Simulation summary

| Crystal | Space group | Case | Method | Remark | Result | measured |
|---|---|---|---|---|---|---|
| Cu3Ga | Pm-3m | - | vdW-DF3-opt1 | - | average DOS within approximately ±0.2 eV of the Fermi level 0.290 states/eV per atom; mean Fermi speed 10.82 10⁵ m/s | - |
| orthorhombic Ti4MgCaO10 | #38 | under uniaxial strain of +1% in the [001] direction | HSE06+BSE | - | E_b (lowest direct exciton) 1.353 eV; lowest optically allowed excitonic transition energy 3.993 eV; n at 589 nm including e–h interaction 1.976 | - |
| PbSnHgSe3 | P21/m | - | mBJ | - | harmonic average of the effective mass of holes over crystal directions 0.526 m0 | - |
| trigonal PtVS3Se | #156 | ferromagnetic configuration | TM | - | theoretical VBM–CBM gap 0.00 eV | - |
| triclinic C12H12F12 | #2 | - | DFT-LDA | doubtful | effective mass of electrons 2.58 m0 | - |
| V8Zn | I4/mmm | - | PET-OMat-S (machine-learned potential) | - | cell volume per atom 13.6 A^3/atom | - |
| monoclinic Mg2Cd3STe4 | #8 | - | OFR2 | - | effective mass of electrons 0.15 m0 | - |
| rhombohedral CuCo9WNb | #160 | - | DFT (PBEsol) | - | total magnetic moment per atom 0.69 μB per atom | - |
| orthorhombic CoTa3 | #63 | - | DFT (PBEsol) | without LO-TO splitting | highest-frequency Γ mode without LO–TO splitting 211 cm⁻¹ | - |
| tetragonal SnMg2S4 | #121 | under biaxial strain of +3.6% in the (100) plane | HSE06+BSE | - | E_b (lowest direct exciton) 0.633 eV; lowest optically allowed excitonic transition energy 2.906 eV; n at 589 nm including e–h interaction 2.345 | - |
| Ti6MnCo | Cmmm | - | DFT-LDA | - | average DOS within approximately ±0.4 eV of the Fermi level 1.301 states/eV per atom | - |
| orthorhombic HgCdS2 | #33 | - | r2SCAN meta-GGA | - | cell volume per atom 25.7 A^3/atom | - |
| CdI2-type SiS2 | P-3m1 | - | HSE06+D3 | - | theoretical minimum vertical band gap 2.919 eV; harmonic average of the effective mass of holes over crystal directions 0.457 m0 | - |
| cubic Ni7Ir | #225 | - | DFT-LDA | - | average DOS within approximately ±0.2 eV of the Fermi level 1.838 states/eV per atom; near-E_F spin polarization -46.69 %; largest local spin magnetic moment μ_spin 0.770 Bohr magnetons | - |
| trigonal Al3In3P4As2 | #156 | - | r2SCAN meta-GGA | - | cell volume per atom 23.8 A^3/atom | - |
| VCr2Mn3 | P4/mmm | - | MACE-MPA-0 (machine-learned potential) | - | second-order elastic constant C44 82.19 GPa; polycrystalline Poisson's ratio ν (Hill average) 0.260; aggregate compressional wave velocity V_P 5.897 km/s; polycrystalline transverse sound velocity 3.357 km/s; θ_D from elastic constants 488.0 K | - |
| tetragonal AlGaCo2Mn2Ti2 | #115 | - | r2SCAN meta-GGA | doubtful | cell volume per atom 13.5 A^3/atom | - |
| tetragonal Al5Ni4Pt | #83 | under biaxial strain of -2% in the (001) plane | rMS-RPBEl | - | average DOS within approximately ±0.2 eV of the Fermi level 0.400 states/eV per atom | - |
| Hf3In5 | Pmmm | - | r2SCAN meta-GGA | - | mass density 10.63 g/cc; mean nearest-neighbour (NN) spacing 3.033 Å; a-axis length 4.276 Å; lattice parameter b 4.502 Å; cell parameter along the c axis 9.006 Å; average In-site bond length (12 nearest neighbors) 3.134 Å | - |
| tetragonal InNi2Co | #123 | - | PBEsol+SOC | - | average DOS within approximately ±0.2 eV of the Fermi level 1.222 states/eV per atom; largest local spin magnetic moment μ_spin 1.622 Bohr magnetons; largest single-atom μ_orb (magnitude) 0.104 Bohr magnetons | - |
| monoclinic C8H5NiS5 | #4 | under an applied pressure of 6 GPa | rVV10 | - | wavenumber of the lowest-lying optical phonon at the Brillouin zone centre (negative if imaginary) 36.56 cm⁻¹ | - |
| 2H-WS2 | P63/mmc | - | GFN1-xTB (tight binding) | doubtful: it relaxed to a cell whose proportions differ from the given one's by over 8% | harmonic average of the effective mass of holes over crystal directions 0.640 m0 | WS2 (single-layer 2H, P63/mmc): hole mass = 0.45 m_e (monolayer, doped, 85 K, ARPES) |
| Cd2HgSe3 | I4/mmm | - | DFT (PBEsol) | - | cell volume per atom 22.6 A^3/atom | - |
| tetragonal indium bismuthide | #129 | under uniaxial strain of -1% in the [110] direction | r2SCAN-L | - | stress along the uniaxial loading direction (positive for tension) -0.334 GPa | - |